DFT results

## MnMoV2B4 in Pmm2
r²SCAN results
largest sphere-integrated spin magnetic moment: 2.50 μ_B

## Fe2Cs8O7 in P21/c
r²SCAN+U results
largest sphere-integrated spin magnetic moment: 3.69 μ_B
altermagnetic stabilisation energy, min E_other − min E_AM: -60 meV per magnetic atom

## PuKI4 in Cmc21
r²SCAN+U results
largest sphere-integrated spin magnetic moment: 4.90 μ_B
altermagnetic stabilisation energy, min E_other − min E_AM: -4.8 meV per magnetic atom

## Fe6ScGe4 in R-3m
r²SCAN results
largest sphere-integrated spin magnetic moment: 2.71 μ_B
altermagnetic stabilisation energy, min E_other − min E_AM: -312 meV per magnetic atom

## CuCo2Zr5 in I4/mcm
r²SCAN results
largest sphere-integrated spin magnetic moment: 0.76 μ_B
altermagnetic stabilisation energy, min E_other − min E_AM: -3.8 meV per magnetic atom

## HgGdKS3 in Cmcm
r²SCAN+rVV10 results
largest sphere-integrated spin magnetic moment: 6.96 μ_B
altermagnetic stabilisation energy, min E_other − min E_AM: -1.3 meV per magnetic atom

## CoMoHf2 in Fm-3m
r²SCAN results
largest sphere-integrated spin magnetic moment: 1.04 μ_B

## MoGa2NiO6 in C2/c
r²SCAN+U results
largest sphere-integrated spin magnetic moment: 1.70 μ_B

## CrLiSi2O6 pyroxene in P21/c
r²SCAN+U results
largest sphere-integrated spin magnetic moment: 2.39 μ_B
altermagnetic stabilisation energy, min E_other − min E_AM: -0.8 meV per magnetic atom
observed: ordered moment 2.06 μB (for Cr, by neutron diffraction)

## FeGd4O4Se4 in C2/m
r²SCAN results
largest sphere-integrated spin magnetic moment: 6.85 μ_B

## Cr2SrP2 in I4/mmm
r²SCAN results
largest sphere-integrated spin magnetic moment: 2.73 μ_B

## Sc8La in I4/mmm
r²SCAN results
largest sphere-integrated spin magnetic moment: 0.57 μ_B
altermagnetic stabilisation energy, min E_other − min E_AM: -49 meV per magnetic atom

## RbTlMnBr4 in P21/m
r²SCAN+U+rVV10 results
largest sphere-integrated spin magnetic moment: 4.38 μ_B

## Al3FeSc3Ge2 in P-62m
r²SCAN results
largest sphere-integrated spin magnetic moment: 1.56 μ_B

## iron distannide in I4/mcm
r²SCAN results
largest sphere-integrated spin magnetic moment: 2.50 μ_B
observed: ordered moment 1.64 μB (C16 (CuAl2 type), for Fe, 5 K)

## NiUB4 in I4/mmm
r²SCAN results
largest sphere-integrated spin magnetic moment: 1.75 μ_B

## NbCrPd14 in P4/mmm
r²SCAN results
largest sphere-integrated spin magnetic moment: 3.29 μ_B

## Bi3IrO7 in P-1
r²SCAN results
largest sphere-integrated spin magnetic moment: 0.60 μ_B

## GdLiO2 in Pnma
r²SCAN results
largest sphere-integrated spin magnetic moment: 6.83 μ_B
altermagnetic stabilisation energy, min E_other − min E_AM: -2.2 meV per magnetic atom

## Mo5Cr in Cmmm
r²SCAN results
largest sphere-integrated spin magnetic moment: 1.40 μ_B

## europium iron arsenide in I4/mmm
r²SCAN results
largest sphere-integrated spin magnetic moment: 6.83 μ_B
observed: ordered moment 6.8 μB (for Eu, in the orthorhombic phase that it takes on cooling)

## IrMn4Ta in F-43m
r²SCAN results
largest sphere-integrated spin magnetic moment: 2.84 μ_B
altermagnetic stabilisation energy, min E_other − min E_AM: -11 meV per magnetic atom

## Pd2VNb in P4/mmm
r²SCAN results
largest sphere-integrated spin magnetic moment: 1.72 μ_B

## molybdenum(III) chloride in P-31c
r²SCAN+U+rVV10 results
largest sphere-integrated spin magnetic moment: 2.13 μ_B